DFT results

Formula, Space group, Method, Shear modulus [GPa], Young's modulus [GPa], Poisson ratio, Density [g/cm³], Hydrostatic bulk modulus [GPa], Universal anisotropy index, measured
alpha-PbO2-type germania, -, r2SCAN, 148, 375, 0.26, 6.35, 262, 0.09, "bulk modulus = 256 GPa (powder, diamond-anvil X-ray diffraction); GeO2 (amorphous): Young's modulus = 43 GPa, Poisson's ratio = 0.209 (298 K); GeO2 (amorphous, vitreous): shear modulus = 18.1 GPa (298 K); GeO2 (phase not stated): density = 4.228 g/cm³ (given as specific gravity)"
TiSbS2, R-3m, r2SCAN, 26.6, 71.3, 0.34, 4.63, 73.2, 5.1, -
Ir6ZnAl5, Cmmm, r2SCAN, 139, 351, 0.27, 14, 250, 0.01, -
Sc3NiPd2Ga3, P-62m, r2SCAN, 39.6, 107, 0.35, 6.86, 117, 1.2, -
Ti7NbN8, Fm-3m, r2SCAN, 196, 484, 0.23, 5.81, 301, 0.18, -
Ca3Ni2Sn4, C2/m, r2SCAN, 28.9, 74.5, 0.29, 5.52, 58.0, 0.43, -
413 MAX phase AlTi4N3, -, r2SCAN, 164, 391, 0.19, 4.81, 212, 0.01, "shear modulus = 127 GPa (polycrystal, less than 1 vol% TiN), Young's modulus = 310 GPa, Poisson's ratio = 0.22, density = 4.7 g/cm³ (413 MAX phase), bulk modulus = 216 GPa (powder, synchrotron X-ray diffraction in a diamond anvil cell to 55 GPa)"
NiPd2O2(SeO4), C2/c, r2SCAN+U, 69.4, 179, 0.29, 6.53, 142, 0.98, -